Calculated properties

Formula  Space group  Case  Theory  Remark  Result  experimental value
MoS₂  -  freestanding sheet, uniaxial Δa/a0 = +1%, with a the shortest lattice vector  r2SCAN  -  ionization potential 6.1 eV  -
ScLiZr2O6  I-42m  -  SevenNet-l3i5 (machine-learned potential)  -  volume 13 Å³/atom  -
Zr₂SrBaO₆  P4/mmm  shear strain of +6.75% between the [100] and [001] directions  LDA  doubtful  hole mass (harmonic mean over directions) 1.186 m_e  -
Pt₂GeSi  Pmn2₁  -  LDA  -  density of states within about 0.2 eV of the Fermi level 0.231 states/eV per atom  -
CdI2-type MgI2  P-3m1  -  r2SCAN+D3(BJ)  -  formation energy -1.5 eV/atom  formation enthalpy = -364.1 kJ/mol (quoted from a thermochemical compilation)
Bi₂Te₂Se  -  freestanding sheet, +3% equibiaxial in-plane strain  MS2  -  calculated band gap 0.9 eV  -
CdS  -  sheet  PBEsol  -  height between the outermost atoms 3.006 Å; lattice constant a 3.726 Å; mean distance from the Cd site to its 5 nearest neighbours 2.657 Å  -
Al₂TaTi  C2/m  under uniaxial strain of +0.75% in the [010] direction  r2SCAN  -  longest distance from Ta to its first shell of neighbours 2.878 Å  -
Hg₄SeTe₃  P4̄3m  -  PBE  without LO-TO splitting  highest zone-center phonon 136 cm-1  -
Nb3IrSi4  Pm  -  PBE  -  density of states within about 0.2 eV of the Fermi level 0.540 states/eV per atom  -
La₂K₂Sb₂O  Imm2  -  MACE-MPA-0 (machine-learned potential)  -  formation energy -1.4 eV/atom  -
hcp Mg  -  -  PBE  -  volume 23 Å³/atom  volume = 23.79 Å³/atom (diffraction)